DFT results

formula  space group  case  theory  remark  result  expt.
ordered Hf<sub>0.6</sub>Ti<sub>0.4</sub>N  R-3m, No. 166  -2.25% biaxial (0001) strain at constant perpendicular cell length  PBEsol  -  average distance from each atom to its closest neighbor 2.151 Å; shortest bond length from N to its first coordination sphere 2.101 Å; longest N–neighbour distance in the first coordination sphere 2.202 Å  -
ordered Cd<sub>0.875</sub>Zn<sub>0.125</sub>S  P3m1, No. 156  -  PBEsol  -  average volume per atom 24 Å3/atom  -
NiAs-type chromium monoantimonide  -  -  LDA  -  average volume per atom 19 Å3/atom  volume = 19.88 Å³/atom (diffraction)
ScInAl<sub>2</sub>As<sub>4</sub>  P3m1, No. 156  -  LDA  -  directionally averaged hole effective mass (harmonic mean) 0.294 m_0  -
tetragonal zirconium oxide sulfide  -  under uniaxial strain of -3% in the [110] direction, other dimensions fixed  PBE0  -  computed lowest direct band-gap energy E<sub>dir</sub> 2.074 eV  -
Ga<sub>2</sub>AlP<sub>3</sub>  I-4m2, No. 119  -  GFN1-xTB (tight binding)  -  softest optical mode frequency at q = 0 (negative if unstable) 87.39 cm⁻¹  -
ZnHgSSe  Pmm2, No. 25  under biaxial strain of +3% in the (001) plane  r2SCAN  -  energy relative to the unstrained structure 7.691 meV atom⁻¹; half-trace of the in-plane stress tensor (compression negative) 1.684 GPa  -
CsCl-type TaRu  -  -  PBEsol  doubtful: the cell is unstable against strain in DFT  single-crystal elastic constant C11 139.9 GPa; single-crystal elastic constant C12 338.4 GPa; single-crystal elastic constant C44 90.98 GPa  -
NaAgCuF<sub>4</sub>  Pc, No. 7  +6.75% [010]/[001] shear strain  LDA  -  stress in shear 1.315 GPa  -
ordered MoS<sub>1.5</sub>Se<sub>0.5</sub>  P3m1, No. 156  -0.5% [11-20] uniaxial strain  LDA  -  average volume per atom 18 Å3/atom  -
rock-salt indium(II) selenide  -  -  PBEsol  -  D<sub>calc</sub> 6.572 g cm⁻³; average distance from each atom to its closest neighbor 2.904 Å; a-axis length 5.808 Å; mean Se-site bond distance (CN = 6) 2.904 Å  InSe (phase not stated): density = 5.55 g/cm³
ordered Hg<sub>0.5</sub>Zn<sub>0.5</sub>Te  R3m, No. 160  under biaxial strain of +1.2% in the (11-20) plane  PBE  -  a-axis length 4.567 Å; unit-cell parameter c 22.55 Å; D<sub>calc</sub> 6.445 g cm⁻³; average distance from each atom to its closest neighbor 2.745 Å; shortest bond length from Hg to its first coordination sphere 2.851 Å; longest Hg–neighbour distance in the first coordination sphere 2.873 Å  -
CoPdNi  P3m1, No. 156  -  MACE-MPA-0 (machine-learned potential)  without LO-TO splitting  highest phonon wavenumber at q = 0 (without LO–TO splitting) 253 cm⁻¹  -
RuCoNiSi<sub>6</sub>  I4mm, No. 107  6 GPa  r2SCAN  -  relative change in volume ΔV/V<sub>0</sub> -2.941 %  -
Co<sub>3</sub>BN<sub>3</sub>  P4/mmm, No. 123  -  PBEsol  not the ground state  D<sub>calc</sub> 6.526 g cm⁻³; average distance from each atom to its closest neighbor 1.674 Å; a-axis length 2.695 Å; unit-cell parameter c 8.042 Å; avg. 1NN shell distance (Co site) 1.987 Å  -
Au<sub>2</sub>Ni<sub>3</sub>Sb<sub>2</sub>  Cm, No. 8  -  WC  doubtful: it includes the strain energy of another functional's geometry  formation energy from the elements -0.1 eV atom⁻¹  -
kesterite copper zinc tin selenide  -  under biaxial strain of +1.2% in the (001) plane  PBE+D3(BJ)  -  average volume per atom 23 Å3/atom  unstrained Cu2ZnSnSe4 (I-42m): volume = 22.93 Å³/atom (diffraction)
Tl<sub>3</sub>AsS<sub>3</sub>  R3m, No. 160  under biaxial strain of +1% in the (11-20) plane  PET-OMat-S (machine-learned potential)  -  average volume per atom 30 Å3/atom  unstrained Tl3AsS3 (R3m): volume = 26.41 Å³/atom (diffraction)
Zn<sub>2</sub>HgSeTe<sub>2</sub>  I-4m2, No. 119  -  TASK  -  directionally averaged hole effective mass (harmonic mean) 0.221 m_0  -
AlPb<sub>2</sub>TaO<sub>6</sub>  Pmm2, No. 25  in the ScPb<sub>2</sub>TaO<sub>6</sub> lattice  PBEsol  -  computed bandgap 2.6 eV  -
As<sub>4</sub>SeO  Pc, No. 7  -  rev-vdW-DF2  -  shortest bond length from O to its first coordination sphere 1.726 Å; longest O–neighbour distance in the first coordination sphere 1.726 Å  -
Mn<sub>2</sub>NCl  P3m1, No. 156  spin-restricted  revTPSS  -  computed bandgap 0.0 eV  -
high quartz (silicon(IV) oxide)  -  +3% biaxial (11-20) strain at constant perpendicular cell length  LDA  -  computed bandgap 5.2 eV  unstrained SiO2 (phase not stated): band gap = 9.0 eV (300 K)
TiGe  F-43m, No. 216  -  PW91  doubtful: the cell is unstable against strain in DFT  single-crystal elastic constant C11 64.81 GPa; single-crystal elastic constant C12 72.81 GPa; single-crystal elastic constant C44 -5.87 GPa  -